{"formula": "alpha-dicobalt silicide", "xc": "optB88-vdW", "lattice constant a [Å]": 4.905, "lattice constant b [Å]": 3.708, "lattice constant c [Å]": 7.037, "lab value": "a = 4.918, b = 3.738, c = 7.109 Å (diffraction, on the paper's own axes)"}
{"formula": "scheelite-type lead(II) molybdate", "xc": "DFT (PBEsol)", "static dielectric constant": 26.7, "lab value": "static permittivity 40.6 (tetragonal, along c)"}